Simulation summary

crystal, space group, case, experimental value, theory, result
AuLaSrSTe2, Cmcm, -, -, HISS+SOC, computed smallest direct gap 1.565 eV; hole mass (harmonic mean over directions) 0.361 m_e
MoW4S7Se3, Cm, "freestanding sheet, 2 monolayers", -, r2SCAN+rVV10+SOC, computed smallest direct gap 1.382 eV
Ga4GeSb2Te(1 0 0) surface, I-42m, 15.1 Å thin film, -, HISS, computed smallest direct gap 0.871 eV
MgCa5S6(0 1 0) surface, C2/m, 5.9 Å thin film, -, hybrid DFT (HSE06), computed smallest direct gap 2.465 eV
Ge4S2SeTe(0 1 0) surface, P2_1/m, 3.9 Å thin film, -, DFT (r2SCAN), computed smallest direct gap 1.182 eV
CuGeSiP3(0 1 0) surface, Cm, 3.7 Å thin film, -, hybrid DFT (HSE06), computed smallest direct gap 1.628 eV
BaGeP2(1 1 0) surface, I-42d, 15.2 Å thin film, -, HISS, computed smallest direct gap 2.189 eV
ordered Sb2Se1.5Te1.5, Cm, "freestanding sheet, 2 monolayers", -, rev-vdW-DF2, computed smallest direct gap 0.376 eV
Zn2Hg2MgSe5, I-4m2, -, -, HISS, computed smallest direct gap 1.703 eV; hole mass (harmonic mean over directions) 0.287 m_e
ZrSe2 (zirconium diselenide), P-6m2, -, ZrSe2 (P-3m1): smallest direct gap 1.61 eV, HSE03, computed smallest direct gap 1.528 eV
AlCd2AgS4(1 0 0) surface, I-42m, 8.6 Å thin film, -, DFT (r2SCAN), computed smallest direct gap 1.945 eV
ordered Ge0.6Si0.4(0 0 1) surface, I4_1/amd, H-terminated 7.0 Å slab, -, hybrid DFT (HSE06), computed smallest direct gap 2.532 eV